According to DFT (r2SCAN), erbium aluminum garnet (Er3Al5O12) [Ia-3d] (remark: without LO-TO splitting) has a top optical phonon of 880 cm⁻¹.
At the DFT (r2SCAN) level, alpha-magnesium hydride (remark: without LO-TO splitting) shows a top optical phonon of 1517 cm⁻¹.
According to DFT (r2SCAN), BaSr2ZrO5 (barium strontium zirconium oxide) [Immm] (remark: has imaginary modes; without LO-TO splitting) has a top optical phonon of 613 cm⁻¹.
According to r2SCAN+rVV10, FeGeOSe [Pca21] (remark: has imaginary modes; without LO-TO splitting) has a top optical phonon of 529 cm⁻¹.
At the DFT (r2SCAN) level, ScPtSn intermetallic [P-62m] (remark: has imaginary modes; without LO-TO splitting) shows a top optical phonon of 232 cm⁻¹.
At the r2SCAN+rVV10 level, (H3O)CdCl3 [Pnma] (remark: without LO-TO splitting) shows a top optical phonon of 3223 cm⁻¹.
At the r2SCAN+U level, Fe-langasite Ba3Fe3TaSi2O14 (remark: without LO-TO splitting) shows a top optical phonon of 988 cm⁻¹.
According to DFT (r2SCAN), WSb2O6 [P-1] (remark: without LO-TO splitting) has a top optical phonon of 985 cm⁻¹. Experimentally, WSb2O6 (P-1) has a highest zone-centre phonon of 884 cm⁻¹ (nanostructure, 295 K, Raman).